Calculated properties

Measurements on FeCo2Si (Fm-3m) find an ordered moment of 2.6 μB (L2_1 full Heusler, for Fe, 300 K, XMCD at L2). With PBEsol, we obtain for Heusler FeCo<sub>2</sub>Si a density of electronic states g(E) within roughly 0.4 eV on either side of the Fermi level of 1.074 states/eV per atom, a spin polarization ratio near the Fermi energy of -66.51 % and a largest local spin magnetic moment μ<sub>spin</sub> of 2.732 Bohr magnetons.
Calculations on a Ge-on-Si substitution (5-fold site) in Fe<sub>4</sub>ZrCaSi<sub>4</sub> [P4/mmm] (1-in-16 replacement) with HLE17 yield a density of electronic states g(E) within roughly 0.4 eV on either side of the Fermi level of 0.776 states/eV per atom, a spin polarization ratio near the Fermi energy of -38.83 % and a largest local spin magnetic moment μ<sub>spin</sub> of 2.161 Bohr magnetons.
With rev-vdW-DF2, we obtain for a P-on-Ge substitution (site 1 of 3) in Si<sub>8</sub>C<sub>5</sub>Ge<sub>3</sub> [Cm] (1-in-6 replacement) a density of electronic states g(E) within roughly 0.4 eV on either side of the Fermi level of 0.137 states/eV per atom.
With HSE06, we obtain for AlY<sub>3</sub>O [Pm-3m] a density of electronic states g(E) within roughly 0.4 eV on either side of the Fermi level of 0.510 states/eV per atom.
With r2SCAN+D3(BJ), we obtain for a Te-on-S substitution (next to 2 Mo and 1 V) in VMo<sub>2</sub>ZrS<sub>8</sub> [Pmm2] (1-in-16 replacement) a density of electronic states g(E) within roughly 0.4 eV on either side of the Fermi level of 0.509 states/eV per atom.
With r2SCAN+SOC, we obtain for a neutral In vacancy (site 1 of 3) in In5Sn2 [C2/m] (28-atom cell) a density of electronic states g(E) within roughly 0.4 eV on either side of the Fermi level of 0.454 states/eV per atom.
With PBEsol, we obtain for BiMgBa<sub>2</sub>O<sub>6</sub> [Fm-3m] a density of electronic states g(E) within roughly 0.4 eV on either side of the Fermi level of 0.712 states/eV per atom.
With HSE03, we obtain for a neutral Te vacancy defect (8-fold site) in Sc<sub>7</sub>As<sub>2</sub>Te<sub>2</sub> [Imm2] (supercell size: 33 atoms) (remark: doubtful: the average over energy may be far from the value at the Fermi level itself, and can even change the other way) a density of electronic states g(E) within roughly 0.4 eV on either side of the Fermi level of 0.682 states/eV per atom.